Computed values

Q: What does SCAN give for cubic LiZrPdAl in F-43m?
A: The average volume per atom is 15.8 Å^3/atom.

Q: What does PBEsol give for hexagonal Sc2Te in P63/mmc?
A: The average volume per atom is 25.1 Å^3/atom.

Task: estimate the HSE12s result for tetragonal Sr4GeS5 in I4 (at 2 GPa).
Answer: calculated minimum direct band gap 3.377 eV

Task: estimate the r2SCAN+D3(BJ)-ATM result for CsInSe2 in C2/c (remark: doubtful: it includes the strain energy of another functional's geometry).
Answer: ΔHf -1.11 eV per atom

Q: What does LDA give for tetragonal La2NiO2 in I4/mmm (remark: doubtful: the cell's symmetry or starting geometry may have kept it from a lower structure)?
A: The total magnetic moment per atom is 0.00 Bohr magnetons per atom.

Q: What does PET-OMat-S (machine-learned potential) give for monoclinic Li2HgSiS2Se2 in C2?
A: The bulk modulus B is 36 GPa.

Q: What does WC give for davemaoite (CaSiO3) in Pm-3m (+2% uniaxial strain along [001], other dimensions held)?
A: The calculated band gap is 3.60 eV.

Task: estimate the LDA result for trigonal YAlN2 in P3m1 (+3% uniaxial strain along [1-100], other dimensions held).
Answer: calculated minimum direct band gap 2.180 eV

Q: What does HSE12s+SOC give for tetragonal Y3Au2Ga in P4/mmm (-0.75% uniaxial strain along [100])?
A: The calculated band gap is 0.00 eV.

Task: estimate the r2SCAN result for orthorhombic CaAl2Se4 in Cccm.
Answer: ΔHf -1.40 eV per atom

Q: What does PET-MAD-S 1.6 (machine-learned potential) give for A15 Nb3Au (-0.5% biaxial strain in the (110) plane) (remark: without LO-TO splitting)?
A: The top zone-centre optical mode is 271 cm⁻¹.

Task: estimate the r2SCAN+D3(BJ) result for Rb2VF4 in I4/mmm (+0.5% biaxial strain in the (001) plane).
Answer: average volume per atom 17.0 Å^3/atom

Task: estimate the PET-OMAD-S (machine-learned potential) result for tetragonal Ca4Ag in I4/m.
Answer: ΔHf -0.10 eV per atom

Q: What does PBEsol give for monoclinic ordered Cd0.25Mg0.75S0.5Te0.5 in Pm (+1.5% biaxial strain in the (001) plane) (remark: doubtful)?
A: The one-third of the trace of the high-frequency dielectric tensor is 5.607 and the polarization-averaged long-wavelength refractive index is 2.368.

Task: estimate the SOGGA result for CoNiAu2Sn8 in I4/mmm.
Answer: density of electronic states g(E) within roughly 0.4 eV on either side of the Fermi level 0.486 states/eV per atom, highest zone-center phonon frequency of the computed cell 175.0 cm⁻¹ and enthalpy of mixing ΔH_mix from the P4/mmm end members CoAuSn4 and NiAuSn4 -0.993 meV/atom

Task: estimate the rev-vdW-DF2 result for monoclinic Sn2TiTe6 in C2/m.
Answer: average volume per atom 31.7 Å^3/atom

Q: What does rVV10 give for rhombohedral CuSCO3F3 in R-3?
A: The average volume per atom is 12.7 Å^3/atom.

Task: estimate the PET-OMAD-S+D3(BJ) (machine-learned potential) result for tetragonal NaCa2PO in P4/mmm (remark: without LO-TO splitting).
Answer: top zone-centre optical mode 528 cm⁻¹

Q: What does r2SCAN give for tetragonal Pb5C4Ge in I-4m2 (+1% biaxial strain in the (001) plane)?
A: The a-axis length is 3.882 Å, the lattice constant c is 28.37 Å, the volumetric mass density is 8.984 g/cm3, the average distance from each atom to its closest neighbor is 2.367 Å, the shortest C–neighbor distance in the first coordination shell is 2.324 Å and the distance from C to its farthest first-shell neighbor is 2.349 Å.

Q: What does HSE06 give for Ni3Cu2Ge in Cmmm?
A: The average volume per atom is 11.4 Å^3/atom.

Task: estimate the r2SCAN result for NbMnGa in I4mm (remark: doubtful: it relaxed to a cell whose proportions differ from the given one's by over 8%).
Answer: density of electronic states g(E) within roughly 0.2 eV on either side of the Fermi level 0.604 states/eV per atom, mean Fermi speed 2.627 10⁵ m/s, spin polarisation near the Fermi level -4.51 %, Voigt–Reuss–Hill shear modulus 52.74 GPa, Young's modulus (Voigt–Reuss–Hill average) 137.9 GPa and single-crystal elastic constant C11 147.8 GPa

Q: What does PET-OMat-S (machine-learned potential) give for trigonal ZnO in P3m1 (+1.2% biaxial strain in the (0001) plane)?
A: The average volume per atom is 12.6 Å^3/atom.
In experiments on unstrained ZnO (P63mc), the volume is 11.90 Å³/atom (293 K, diffraction).

Q: What does r2SCAN give for cubic Fe2TaGe in Fm-3m?
A: The lowest zone-centre optic mode frequency (negative when imaginary) is 186.0 cm⁻¹.

Task: estimate the PBEsol result for hexagonal Ru2W3C2N3 in P-6m2.
Answer: lowest zone-centre optic mode frequency (negative when imaginary) -151.6 cm⁻¹